S1 Sn1 Zn1 in P3m1 was studied in r2SCAN, where its density of states within about 0.2 eV of the Fermi energy equals 0.324 states/eV per atom and its mean Fermi speed equals 8.433 10⁵ m/s. Within HSE06, Ag1 Cu2 In2 Ni1 Zr2 in P-4m2 is found to have a density of states within about 0.2 eV of the Fermi energy of 0.200 states/eV per atom. Within HSE06, Ag4 Ba3 La1 in P4/mmm is found to have a density of states within about 0.2 eV of the Fermi energy of 0.713 states/eV per atom. Within PBEsol, Ag1 Ba1 Ga1 Mg1 in R3m (ε_[0001] = +2.4%, uniaxial) is found to have a density of states within about 0.2 eV of the Fermi energy of 0.637 states/eV per atom, a mean Fermi speed of 3.657 10⁵ m/s and a uniaxial tensile stress (negative in compression) of 1.072 GPa. When Fe0.5Ni0.5 (alloy, Fm-3m) is measured, the ordered moment is 2.6 μB (for Fe, neutron diffraction and magnetometry). Fe1 Ni1 in P42/mmc (Pmmm initial structure) was studied in HSE06, where its density of states within about 0.2 eV of the Fermi energy equals 0.301 states/eV per atom, its spin polarization ratio near the Fermi energy equals -46.43 % and its largest local magnetic moment (spin contribution) equals 3.299 μ_B. Nb2 Pt1 Te6 in C2/m was studied in HSE06+D3(BJ), where its density of states within about 0.2 eV of the Fermi energy equals 0.337 states/eV per atom. Pt3Al in Pm-3m (+2% biaxial strain in the (111) plane, other dimensions held) was studied in LDA, where its density of states within about 0.2 eV of the Fermi energy equals 0.714 states/eV per atom and its mean Fermi speed equals 3.724 10⁵ m/s. Within r²SCAN+SOC, C4 Cr1 Si1 Ti2 in P3m1 is found to have a density of states within about 0.2 eV of the Fermi energy of 0.100 states/eV per atom, a largest local magnetic moment (spin contribution) of 2.101 μ_B and a largest orbital moment magnitude on any atom of 0.014 μ_B. Na2FeRuSe6 in R-3 was studied in r²SCAN+SOC, where its density of states within about 0.2 eV of the Fermi energy equals 0.638 states/eV per atom, its largest local magnetic moment (spin contribution) equals 2.924 μ_B and its largest orbital moment magnitude on any atom equals 0.055 μ_B. Ca3 Cd1 Zn3 in Imm2 was studied in r2SCAN, where its density of states within about 0.2 eV of the Fermi energy equals 0.683 states/eV per atom. Ca1 Mg1 in Pnma was studied in HSE06, where its density of states within about 0.2 eV of the Fermi energy equals 0.564 states/eV per atom. Within MS2, Hf1 Ni1 Si4 Zr2 in Pm (-0.75% (010) biaxial strain) is found to have a density of states within about 0.2 eV of the Fermi energy of 0.507 states/eV per atom. Within r2SCAN, LaErNi4Ga2 in P-6m2 is found to have a density of states within about 0.2 eV of the Fermi energy of 0.827 states/eV per atom, a spin polarization ratio near the Fermi energy of -29.12 % and a largest local magnetic moment (spin contribution) of 2.890 μ_B. In5 Ti4 Zn1 in P4/mmm was studied in PBEsol, where its density of states within about 0.2 eV of the Fermi energy equals 0.818 states/eV per atom. Hf2 Nb1 S5 Te1 in Cm (ε_[100] = -1.5%, uniaxial) was studied in v2-sregTM, where its density of states within about 0.2 eV of the Fermi energy equals 0.376 states/eV per atom. Within r2SCAN, TiNb2Sn in P42/mmc is found to have a density of states within about 0.2 eV of the Fermi energy of 1.472 states/eV per atom. Within mBEEF, Mg5PdIn2 in I4/mmm (+1% biaxial strain in the (001) plane) (remark: doubtful) is found to have a density of states within about 0.2 eV of the Fermi energy of 0.317 states/eV per atom. Within WC, Bi1 In1 S2 in R-3m (+2.4% (0001) biaxial strain) is found to have a density of states within about 0.2 eV of the Fermi energy of 0.154 states/eV per atom, a mean Fermi speed of 10.46 10⁵ m/s, a strain energy Es of 10.01 meV atom⁻¹ and an average in-plane stress (σxx + σyy)/2 (tensile > 0) of 2.461 GPa. Within r2SCAN, Se4 V5 in I4/m (under uniaxial strain of +4.5% in the [100] direction, other dimensions fixed) is found to have a density of states within about 0.2 eV of the Fermi energy of 0.730 states/eV per atom, a strain energy Es of 17.12 meV atom⁻¹ and a uniaxial tensile stress (negative in compression) of 7.424 GPa. Mn1 Sn2 Zr6 in P-62m (P = 6 GPa) was studied in PBEsol, where its density of states within about 0.2 eV of the Fermi energy equals 1.047 states/eV per atom. Within r2SCAN, Zr4GaSiC2 in P-6m2 is found to have a density of states within about 0.2 eV of the Fermi energy of 0.337 states/eV per atom. Measurements on Ni (Fm-3m) find an ordered moment of 0.6 μB (for Ni, reduced to saturation at 0 K). Ni was studied in WC, where its density of states within about 0.2 eV of the Fermi energy equals 1.646 states/eV per atom, its mean Fermi speed equals 2.847 10⁵ m/s, its spin polarization ratio near the Fermi energy equals -79.40 % and its largest local magnetic moment (spin contribution) equals 0.653 μ_B. Nb2 S3 Se3 V1 in P3m1 was studied in rev-vdW-DF2, where its density of states within about 0.2 eV of the Fermi energy equals 0.609 states/eV per atom, its spin polarization ratio near the Fermi energy equals 1.74 % and its largest local magnetic moment (spin contribution) equals 0.784 μ_B. Hf1 P1 Ti1 in P-62m was studied in TPSS, where its density of states within about 0.2 eV of the Fermi energy equals 0.885 states/eV per atom. Gd2Zn2In in P4/mbm was studied in PBEsol, where its density of states within about 0.2 eV of the Fermi energy equals 0.796 states/eV per atom, its spin polarization ratio near the Fermi energy equals -46.19 %, its isotropic shear modulus μ (Hill approximation) equals 35.43 GPa, its VRH-averaged elastic modulus E equals 90.19 GPa, its C11 equals 114.1 GPa and its C12 equals 24.46 GPa. Within SOGGA, F6 Ir1 Na2 in P-31m (P = 7.5 GPa) is found to have a density of states within about 0.2 eV of the Fermi energy of 0.804 states/eV per atom, a spin polarization ratio near the Fermi energy of -97.72 % and a largest local magnetic moment (spin contribution) of 0.689 μ_B. Mo2 Nb1 S3 Se3 in P3m1 was studied in r2SCAN, where its density of states within about 0.2 eV of the Fermi energy equals 0.300 states/eV per atom. Within HSE06, As2 Hf1 Mn2 in I4/mmm is found to have a density of states within about 0.2 eV of the Fermi energy of 0.439 states/eV per atom. Within r2SCAN, AuCuIn2O2Se2 in P-4m2 (on the lattice of AuCuBi2O2Se2) is found to have a density of states within about 0.2 eV of the Fermi energy of 0.270 states/eV per atom. Within PBEsol, ordered ScSb0.5As0.5 in R-3m is found to have a density of states within about 0.2 eV of the Fermi energy of 0.199 states/eV per atom, a mean Fermi speed of 6.632 10⁵ m/s, an isotropic shear modulus μ (Hill approximation) of 44.47 GPa, a VRH-averaged elastic modulus E of 112.9 GPa, a C11 of 134.5 GPa and a C12 of 45.28 GPa. Within r2SCAN, Cu1 La2 Ni4 Si3 in P-4m2 is found to have a density of states within about 0.2 eV of the Fermi energy of 0.650 states/eV per atom. C2 In2 Nb1 Zr3 in P3m1 was studied in r²SCAN+rVV10, where its density of states within about 0.2 eV of the Fermi energy equals 0.340 states/eV per atom.